Simulation summary

| Compound | Space group | System | Functional | Result | expt. |
|---|---|---|---|---|---|
| In4Te3 | R-3m | - | vdW-DF-cx | formation energy per atom -0.25 eV/atom | In4Te3 (Pnnm): formation enthalpy -235.5 kJ/mol (powder, 298.15 K, bomb calorimetry of the reaction with Te to InTe) |
| trigonal Cu2YGdO4 | P-3m1, #164 | (10-11) surface plane | DFT (r2SCAN) | surface energy 1.08 J/m² | - |
| Sr2Te7O16 | P1 | - | DFT (r2SCAN) | volume 17.4 Å3/atom | - |
| rhombohedral Rb7Na3Er4IO3F21 | R3, #146 | - | r2SCAN+rVV10 | density 4.76 g/cm^3 | - |